Simulation summary

Formula	Space group	Case	Method	Remark	Result	lab value
Ga3AsSb2	I-4m2, No. 119	-	PET-OMat-S (machine-learned potential)	-	V/N 27.9 Å^3/atom	-
Ca3Zn6As3Bi2P	P31m, No. 157	-	PBE	-	density of states within about 0.4 eV of the Fermi energy 0.047 states/eV per atom; enthalpy of mixing ΔH_mix from the P3m1 end members CaZn2AsBi and CaZn2AsP 4.055 meV/atom	-
(0 1 0)-oriented In8CuAu surface	C222, No. 21	18.3 Å thick film	PBE	-	⟨dNN⟩ 2.792 Å; film thickness (nucleus to nucleus) 15.23 Å; shortest interatomic distance 2.766 Å	-
ordered AlSe0.5S0.5	P3m1, No. 156	atomically thin sheet, 1-layer-thick film	PBE+D3(BJ)	-	IP 6.05 eV	-
VMoSeTe3	P3m1, No. 156	bromine incorporated on the tellurium sublattice (site 1 of 3), 1 out of 12	LDA	-	spin polarization near EF -16.52 %; total spin magnetic moment of the cell 2.377 μ_B; largest atomic spin magnetic moment 0.749 μ_B	-
CoRuTa2	P4/mmm, No. 123	-	PBEsol	not the ground state	density of states within about 0.2 eV of the Fermi energy 1.098 states/eV per atom; spin polarization near EF -10.76 %; polycrystalline shear modulus in the Voigt-Reuss-Hill approximation 52.28 GPa; Hill Young's modulus EH 145.6 GPa; C11 309.8 GPa; C12 186.6 GPa	-
mixed-valence perovskite AuCsI3	-	-	PBEsol	-	V/N 39.7 Å^3/atom	volume = 41.49 Å³/atom (297 K, diffraction)
GaCo3NbTa	P-6m2, No. 187	-	r2SCAN	doubtful: it includes the strain energy of another functional's geometry	E_f -0.17 eV atom⁻¹	-
(11-20)-oriented MgLi5 surface	P-6m2, No. 187	9.2 Å thick film	PBEsol	-	⟨dNN⟩ 2.991 Å; film thickness (nucleus to nucleus) 8.027 Å; shortest interatomic distance 2.954 Å	-
GeC	P-6m2	sheet, 1 layer	rev-vdW-DF2	-	lowest optical-branch frequency at the BZ center (negative for an imaginary mode) 286.1 cm⁻¹	-
(11-20)-oriented MoTaCN surface	P-6m2, No. 187	9.0 Å thick film	r2SCAN	-	workfunction 3.45 eV	-
Co3Pt2PdO6	C2/m, No. 12	-	LDA	-	V/N 9.8 Å^3/atom	-
ZnLi3	Fm-3m, No. 225	tin incorporated on the zinc sublattice, 1 out of 8	MACE-MPA-0 (machine-learned potential)	-	substitutional energy -1.23 eV	-
MnFe2Co2	Immm	-	MEAM (force field)	-	lowest optical-branch frequency at the BZ center (negative for an imaginary mode) 54.62 cm⁻¹	-
ordered In0.375Al0.625P	Cm, No. 8	mercury incorporated on the aluminum sublattice (site 4 of 5), 1 out of 10	PBEsol	doubtful	total spin magnetic moment of the cell 0.332 μ_B; largest atomic spin magnetic moment 0.077 μ_B	-
GeSn2S3Se3	Cm, No. 8	atomically thin sheet, 2 layers thick	LDA	doubtful	IP 5.95 eV	-
δ-gallium monoselenide	-	atomically thin sheet, 1-layer-thick film	HSE06@PBE	-	CBM depth below vacuum 3.48 eV	GaSe (phase not stated): electron affinity = 3.35 eV
zirconium pentatelluride	Cmcm, No. 63	atomically thin sheet, 2 layers thick	r²SCAN+D3(BJ)	-	workfunction 4.44 eV	-
ordered Ga0.6Al0.4As0.2Sb0.8	Imm2, No. 44	-	PBEsol	-	lattice parameter along the a axis 4.282 Å; length of lattice vector b 4.284 Å; c-axis length 30.16 Å	-
D022 TiAl3	I4/mmm	(100) surface, 7.6 Å film	LDA	-	workfunction 4.55 eV	-
ReMoS4	C2/m, No. 12	atomically thin sheet, 1-layer-thick film	PBE+D3(BJ)	-	density of states within about 0.2 eV of the Fermi energy 0.506 states/eV per atom	-
ordered PtGe0.25Si0.75	Pm, No. 6	neutral carbon interstitial, 32-site supercell, all Δμ = 0 relative to the elemental phases	PBEsol	-	E_form 3.25 eV	-
rhombohedral BiFeO3	R3c	-	LDA	-	largest atomic spin magnetic moment 3.860 μ_B	ordered moment = 3.7 μB (perovskite, for Fe, neutron diffraction)
Ge3SSeTe	-	gallium incorporated on the germanium sublattice (next to 3 Se) in a sheet, 1 out of 12	rev-vdW-DF2	-	calculated energy of the lowest unoccupied state relative to the highest occupied state 0.000 eV; calculated largest gap near EF 0.224 eV	-